Simulation summary

DFT-r2SCAN predicts that Al3 Li1 Pd2 (space group P-3m1) has a mean atomic volume of 14.0 Å3/atom. In the lab, Bi2 Pd1 (I4/mmm) shows a volume of 24.46 Å³/atom (diffraction). DFT-r2SCAN predicts that Bi2 Pd1 (space group I4/mmm) has a mean atomic volume of 25.2 Å3/atom. DFT-r2SCAN gives TmRh2P2 (space group I4/mmm) a mean atomic volume of 15.1 Å3/atom. DFT-r2SCAN predicts that Ge1 O4 Ti1 (space group I-4m2) has a mean atomic volume of 11.0 Å3/atom.